DFT results

In the lab, MoB (I41/amd) shows a volume of 10.23 Å³/atom (diffraction). At the r2SCAN meta-GGA level, α-MoB shows a volume per atom of 10.3 Å3/atom.
According to the study of adsorption in HSE06 (starting from r²SCAN+rVV10's structures), the (114) surface plane of AgIn3Sb2Te2 (P-4m2) (slab: large) has a HSE06 adsorption energy of H of 0.71 eV.
According to r²SCAN+U, LiUO3 (R3c) has a ΔE for O2 release of 5.60 eV per molecule and a first-step weight loss due to O2 release of 1.8 %.
At the r²SCAN+rVV10 level, a neutral Al vacancy (V_Al) in Ga3AlSb4 (P-43m) shows a M_tot(with vacancy) − M_tot(pristine) of 0.00 μB.
According to r²SCAN+rVV10, La4Ge2Bi (I-42d) has a mass per unit volume of 7.02 g cm⁻³, a signed distance to the hull of all other phases (positive above) of 19 meV per atom, an energy of cohesion of 4.96 eV atom⁻¹ and a Fermi-level density of states of 0.75 per eV per atom.
At the r2SCAN meta-GGA level, Ag16Cd7MoSi8O32 (P1) shows a calculated electronic band gap of 0.49 eV.
According to r2SCAN meta-GGA, Ca4RhZr3V8O32 (I-42m) (remark: the magnetic order is undecided) has a highest magnetic moment on any atom of 2.69 μB, a magnetisation μ_0M of 0.10 T and a FM stabilisation energy against the most favourable competing order of 1 meV per magnetic atom.
According to the study of a defect in DD-RSH-CAM (with r²SCAN+rVV10's lattice and size correction), H at an interstitial site (H_i) in MgHgSn2P4 (I-4) has a ΔE_form(H_i, q = +1, E_F = E_VBM) from DD-RSH-CAM with a H2(g) reservoir of 0.28 eV.